First-principles data

ZrHf2S2Se4, Nb at the Hf position (next to 1 S and 5 Se) in a sheet, 1 in 6
functional: r²SCAN
work function: 5.34 eV

Ga4AlAs4Sb (Cm), (010) surface, 4.1 Å film
functional: MACE-MPA-0 (machine-learned potential)
surface energy: 0.50 J/m²

Pb2SSe (P4mm), (110) surface plane, 15.3 Å film
functional: PET-OMAD-S (machine-learned potential)
surface energy: 0.24 J/m²

In9Co2K (P6/mmm), neutral In vacancy (10-fold site), 24-atom cell
functional: PBE
mean outward shift of the defect site's first shell of neighbours: -0.049 Å
largest shift of a host atom: 0.172 Å

Si5C3 (Pm)
functional: r²SCAN
lattice constant a: 5.736 Å
lattice constant b: 3.159 Å
lattice constant c: 5.898 Å

AlSc3O6 (R3), neutral F interstitial, 40-atom cell, from the pure elements
functional: r²SCAN+D3(BJ)
remark: doubtful: it includes the strain energy of another functional's geometry
defect formation energy: 0.67 eV

L12 Pt3Ti, (111) surface plane, 6.8 Å film
functional: optB88-vdW
work function: 5.39 eV
experimental value: work function = 5.02 eV (single crystal, (111) face, ultraviolet photoelectron spectroscopy)

WNb3C4 (Pm-3m)
functional: PBEsol
volume: 10.8 Å³ per atom

W3NbS5Se3 (Cm), neutral W vacancy (next to 5 S and 1 Se), 24-atom cell, from the pure elements
functional: optB86b-vdW
remark: doubtful: it includes the strain energy of another functional's geometry
defect formation energy: 5.46 eV

SnGe (P63mc), (11-20) surface, 4.3 Å film, hydrogen-capped
functional: PET-OMat-S (machine-learned potential)
surface energy relative to the bulk and H2 molecules: 0.327 J/m²

SnSi3Ge4 (C2), Sb at the Si position (site 3 of 3), 1 in 12
functional: PBE
remark: doubtful: it includes the strain energy of another functional's geometry
substitution energy: 0.79 eV

RuWSi (P-62m)
functional: PBE
lattice constant a: 6.176 Å
lattice constant c: 3.867 Å
density: 12.21 g/cm³
mean distance to the nearest neighbour: 2.450 Å
mean distance from Si to its 3 nearest neighbours: 2.393 Å

indium(II) sulfide (InS) (P-6m2), 2D slab, 2 layers
functional: PBE+D3(BJ)
mean distance to the nearest neighbour: 2.530 Å
height between the outermost atoms: 13.23 Å
mean spacing of the layers: 8.055 Å

alpha-moly disilicide (I4/mmm), (001) surface plane, 7.9 Å film
functional: PBE
surface energy: 2.28 J/m²

NbMoS4 (P-6m2)
functional: PBE+D3(BJ)
lattice constant a: 3.224 Å
lattice constant c: 11.96 Å

InBiSb2Te6 (Cm), 2D slab, 1 layer
functional: PBE+D3(BJ)
remark: doubtful
electron affinity: 4.88 eV

Al6Zn (R-3m), neutral Al vacancy (site 2 of 3), 28-atom cell, Al-rich
functional: MACE-MPA-0 (machine-learned potential)
defect formation energy: 0.69 eV

Nb2Ti5C3N4 (R3m), O at the N position (site 4 of 4), 25% O
functional: PBE
lattice constant a: 3.069 Å
lattice constant c: 53.00 Å
mean distance from the doped site to its 6 nearest neighbours: 2.252 Å
change in volume per atom: 0.942 %

Zr2N (P42/mnm)
functional: PW91
density of states within about 0.2 eV of the Fermi level: 0.515 states/eV per atom

delafossite PdCoO2 (R-3m), (10-10) surface, 5.8 Å film
functional: PBE
work function: 5.08 eV
experimental value: PdCoO2 (R-3m): work function = 7.8 eV (single crystal, (0001) face, scanning tunnelling microscopy)

Nb2TiHfGe8 (C222)
functional: PET-OMat-S (machine-learned potential)
energy of formation: -0.39 eV per atom

Al3Ga2As2SbP2 (Cm)
functional: PBE
mean electron mass: 0.11 electron masses

MoTaN2 (Pmm2), O at the N position (next to 2 Mo and 4 Ta), 6.25% O
functional: r²SCAN
lattice constant a: 2.875 Å
lattice constant b: 2.903 Å
lattice constant c: 5.049 Å
mean distance from the doped site to its 6 nearest neighbours: 2.271 Å
change in volume per atom: 0.512 %

YScInN3 (Imm2), (100) surface, 10.0 Å film
functional: PET-OMat-S (machine-learned potential)
surface energy: 1.97 J/m²